Calculated properties

With r²SCAN, we obtain for W2Mn3Co [R-3m] a shear modulus of 142 GPa, a Young's modulus of elasticity of 346 GPa, a Poisson coefficient of 0.22, a volumetric mass density of 12.8 g/cm3, a B of 201 GPa and a universal anisotropy index (5G_V/G_R + K_V/K_R − 6) of 0.08. Experimentally, LiCa4B3N6 (Im-3m) has a density of 2.615 g/cm³ (cubic, X-ray density). Calculations on LiCa4B3N6 [Im-3m] with r²SCAN yield a shear modulus of 52.6 GPa, a Young's modulus of elasticity of 132 GPa, a Poisson coefficient of 0.26, a volumetric mass density of 2.65 g/cm3, a B of 91.6 GPa and a universal anisotropy index (5G_V/G_R + K_V/K_R − 6) of 0.11. With r²SCAN, we obtain for Hf3NiGa2Al3 [P-62m] a shear modulus of 85.4 GPa, a Young's modulus of elasticity of 212 GPa, a Poisson coefficient of 0.24, a volumetric mass density of 9.12 g/cm3, a B of 137 GPa and a universal anisotropy index (5G_V/G_R + K_V/K_R − 6) of 0.41. Calculations on Mo₂Sb₂O₁₁ [R3̄m] with r2SCAN+rVV10 yield a shear modulus of 31.0 GPa, a Young's modulus of elasticity of 78.3 GPa, a Poisson coefficient of 0.26, a volumetric mass density of 4.52 g/cm3, a B of 37.8 GPa and a universal anisotropy index (5G_V/G_R + K_V/K_R − 6) of 2.3. With r²SCAN, we obtain for Yb₃AuIn₃Ge₂ [P6̄2m] a shear modulus of 39.6 GPa, a Young's modulus of elasticity of 99.0 GPa, a Poisson coefficient of 0.25, a volumetric mass density of 9.75 g/cm3, a B of 66.2 GPa and a universal anisotropy index (5G_V/G_R + K_V/K_R − 6) of 0.18. As measured, UN (Fm-3m) has a shear modulus of 109 GPa (polycrystal, ultrasonic pulse-echo), a Young's modulus of 261.84 GPa (293 K), a Poisson's ratio of 0.256 (polycrystal, 92.2% dense, ultrasonic pulse-echo) and a bulk modulus of 206 GPa. As measured, UN (cubic, Fm-3m) has a density of 14.32 g/cm³ (theoretical density). Calculations on UN [R-3m] with r²SCAN yield a shear modulus of 91.7 GPa, a Young's modulus of elasticity of 237 GPa, a Poisson coefficient of 0.29, a volumetric mass density of 14.1 g/cm3, a B of 188 GPa and a universal anisotropy index (5G_V/G_R + K_V/K_R − 6) of 0.36. With r²SCAN, we obtain for Mg₃RhSn₂ [Immm] a shear modulus of 20.2 GPa, a Young's modulus of elasticity of 55.1 GPa, a Poisson coefficient of 0.36, a volumetric mass density of 5.54 g/cm3, a B of 67.0 GPa and a universal anisotropy index (5G_V/G_R + K_V/K_R − 6) of 4.5. Calculations on Y5Al [C2/m] with r²SCAN yield a shear modulus of 28.1 GPa, a Young's modulus of elasticity of 69.8 GPa, a Poisson coefficient of 0.24, a volumetric mass density of 4.30 g/cm3, a B of 44.4 GPa and a universal anisotropy index (5G_V/G_R + K_V/K_R − 6) of 1.0. Calculations on Sr₂Ca₂Zn₃Si₅ [P6̄m2] with r²SCAN yield a shear modulus of 41.9 GPa, a Young's modulus of elasticity of 101 GPa, a Poisson coefficient of 0.21, a volumetric mass density of 3.69 g/cm3, a B of 55.9 GPa and a universal anisotropy index (5G_V/G_R + K_V/K_R − 6) of 0.13. With r²SCAN, we obtain for SrAgGa₃ [I4̄m2] a shear modulus of 34.0 GPa, a Young's modulus of elasticity of 86.1 GPa, a Poisson coefficient of 0.27, a volumetric mass density of 6.36 g/cm3, a B of 60.8 GPa and a universal anisotropy index (5G_V/G_R + K_V/K_R − 6) of 0.15. Calculations on LiBaGdO₃ [Cmcm] with r²SCAN yield a shear modulus of 42.2 GPa, a Young's modulus of elasticity of 110 GPa, a Poisson coefficient of 0.31, a volumetric mass density of 6.42 g/cm3, a B of 93.6 GPa and a universal anisotropy index (5G_V/G_R + K_V/K_R − 6) of 1.9. With r²SCAN, we obtain for Zr3C2 [C2/m] a shear modulus of 110 GPa, a Young's modulus of elasticity of 269 GPa, a Poisson coefficient of 0.22, a volumetric mass density of 6.28 g/cm3, a B of 162 GPa and a universal anisotropy index (5G_V/G_R + K_V/K_R − 6) of 0.11.